DFT (PBEsol) gives CdMgSTe [R3m] a cell volume per atom of 28.3 Å^3/atom.
As measured, KF (Fm-3m) has a volume of 19.11 Å³/atom (diffraction). DFT (LDA) gives KF [Fm-3m] a cell volume per atom of 17.0 Å^3/atom.
AM05 predicts that Ru₂Co₂Cu₃Al₇ [P4mm] (+2.4% biaxial strain in the (001) plane) has an electronic density of states near the Fermi level (within about 0.4 eV) of 0.455 states/eV per atom and a largest on-site spin moment of 0.000 μ_B.
DFT (PBEsol) predicts that a two-dimensional (2D) nanosheet of TaNbS₂Se₂ (+2% uniaxial strain along a shortest lattice vector, other dimensions held) has an electronic density of states near the Fermi level (within about 0.2 eV) of 0.516 states/eV per atom, a ΔE vs. the undeformed cell of 3.176 meV per atom and a 2D uniaxial stress σ (positive in tension) of 1.588 N/m.
DFT (PBEsol) predicts that HfMo3N4 [P4/mmm] has an electronic density of states near the Fermi level (within about 0.2 eV) of 0.642 states/eV per atom.
DFT (LDA) gives Na2ZnSnO4 [P1] a cell volume per atom of 11.0 Å^3/atom.
rigid-ion Morse (force field) gives hexagonal Gd2O3 [P-3m1] (-4.5% uniaxial strain along [1-100]) a lowest zone-center optical phonon frequency (negative if imaginary) of 82.26 cm^-1.
PET-OMAD-S (machine-learned potential) predicts that BaCaW₂O₈ [I-4] (-0.5% biaxial strain in the (001) plane) has a ΔE vs. the undeformed cell of 0.295 meV per atom and a mean in-plane normal stress in the tension-positive convention of -0.648 GPa.
AM05 predicts that Ba₂HfZrO₆ [P4/mmm] (remark: doubtful) has an orientationally averaged effective hole mass (harmonic average) of 1.228 m₀.
DFT (PBEsol) gives O3-type NaCrS₂ a lowest zone-center optical phonon frequency (negative if imaginary) of 141.7 cm^-1.
SevenNet-0 (machine-learned potential) predicts that HfZrW₂Cr₂ [Imm2] (+0.8% uniaxial strain along [010]) has a cell volume per atom of 16.9 Å^3/atom.
DFT (PBE) predicts that Ru₃IrO₈ [P2/m] has an electronic density of states near the Fermi level (within about 0.4 eV) of 0.607 states/eV per atom.